Computed values

When Ge$_{2}$SSe (#129) is calculated with HSE06@PBE, the computed energy band gap is 0.95 eV. When Ge2SSe (alloy, Pnma) is measured, the band gap is 1.28 eV (optical absorption).
We ran PBE+D3(BJ) on Hf$_{2}$ZrS$_{2}$Se$_{4}$ (#8) and found that its computed energy band gap is 0.38 eV.
When Sc$_{2}$AsPO$_{8}$ (#119) is calculated with DFT-HSE06, the computed energy band gap is 5.78 eV.
When CaMg$_{2}$Bi$_{2}$ (#164) is calculated with HSE06@PBE, the computed energy band gap is 1.13 eV.